## ordered CdSe0.5Te0.5 (R3m, No. 160)
DFT-PBE results
bulk modulus: 39 GPa

## intermetallic MnFe6Pt2Pd (P4mm, No. 99)
PET-OMat-S (machine-learned potential) results
bulk modulus: 173 GPa

## lead sulfate (Pmn2_1, No. 31)
SevenNet-l3i5 (machine-learned potential) results
bulk modulus: 29 GPa
lab value: PbSO4 (Pnma): bulk modulus 59 GPa (synchrotron X-ray diffraction in a diamond anvil cell)

## intermetallic Ir2PtNi (Pmmm, No. 47)
PET-OMat-S (machine-learned potential) results
bulk modulus: 278 GPa

## wurtzite BeTe (P63mc)
DFT-r2SCAN results
bulk modulus: 60 GPa
lab value: BeTe (F-43m): bulk modulus 66.8 GPa

## Y2Sc3N5 (yttrium scandium nitride) (Immm, No. 71)
PET-MAD-S 1.6 (machine-learned potential) results
bulk modulus: 167 GPa

## wurtzite CdSe (P63mc)
PBE+D4 results
bulk modulus: 49 GPa
lab value: bulk modulus 53 GPa

## CsCl-type ruthenium monosilicide (Pm-3m, No. 221)
MACE-MPA-0 (machine-learned potential) results
bulk modulus: 308 GPa

## PbSi9 (lead silicide) (I-4, No. 82)
GFN1-xTB (tight binding) results
bulk modulus: 77 GPa

## NbW (Pm-3m)
WC results
bulk modulus: 253 GPa

## Sr2HfSnO6 (strontium hafnium tin oxide) (C2/m, No. 12)
DFT-PBE results
bulk modulus: 147 GPa

## rh-indium oxide
DFT-r2SCAN results
bulk modulus: 176 GPa
lab value: bulk modulus 215.1 GPa (hexagonal)

## CuZnO2 (copper zinc oxide) (P-4m2, No. 115)
DFT-PBE results
bulk modulus: 131 GPa

## Fe5W3 (Im-3m)
EAM (force field) results
bulk modulus: 257 GPa

## intermetallic Fe2CoNi (R3m, No. 160)
EAM (force field) results
bulk modulus: 139 GPa

## Al7As3P4 (R3m, No. 160)
PET-OMat-S (machine-learned potential) results
bulk modulus: 75 GPa

## Ba2ZrSnO6 (barium zirconium tin oxide) (P4/mmm, No. 123)
rigid-ion Morse (force field) results
bulk modulus: 166 GPa

## ordered CoBr1.5I0.5 (P-6m2, No. 187)
SevenNet-0 (machine-learned potential) results
bulk modulus: 31 GPa

## Co8GeSi7 (R3)
GFN1-xTB (tight binding) results
bulk modulus: 191 GPa

## ordered W0.375Mo0.625N (P-6m2, No. 187)
MACE-MPA-0 (machine-learned potential) results
bulk modulus: 449 GPa

## CaAl2HfO6 (calcium aluminum hafnium oxide) (P4/mmm, No. 123)
MACE-MPA-0+D3(BJ) (machine-learned potential) results
bulk modulus: 200 GPa

## CaZnO2 (calcium zinc oxide) (P-4m2, No. 115)
rigid-ion Morse (force field) results
remark: doubtful: it relaxed to a cell whose proportions differ from the given one's by over 8%
bulk modulus: 105 GPa

## Cu (Fm-3m)
DFT (LDA) results
remark: doubtful
bulk modulus: 201 GPa
lab value: bulk modulus 138 GPa (293 K, 99.9% purity)

## Hg6SSe2Te3 (P3m1, No. 156)
Stillinger-Weber (force field) results
bulk modulus: 48 GPa

## LaIrGe (lanthanum iridium germanide) (I4_1md, No. 109)
DFT-PBEsol results
bulk modulus: 117 GPa

## octalithium stannate (P6_3cm, No. 185)
DFT (LDA) results
bulk modulus: 82 GPa

## silicon
SCAN results
bulk modulus: 97 GPa
lab value: bulk modulus 97.9 GPa (diamond, isothermal)

## C15 Al2Lu
rev-vdW-DF2 results
bulk modulus: 86 GPa

## NbMoTi2Si4 (niobium molybdenum titanium silicide) (Pmm2, No. 25)
PET-MAD-S 1.6 (machine-learned potential) results
remark: doubtful: it relaxed to a cell whose proportions differ from the given one's by over 8%
bulk modulus: 152 GPa

## AsGaIn2N2 (Imm2, No. 44)
DFT-PBEsol results
bulk modulus: 108 GPa

## Li2PbO2 (lithium lead oxide) (P2_12_12_1, No. 19)
MACE-MPA-0 (machine-learned potential) results
bulk modulus: 29 GPa

## In4GaAlP6 (indium gallium aluminum phosphide) (P3m1, No. 156)
DFT-PBEsol results
bulk modulus: 72 GPa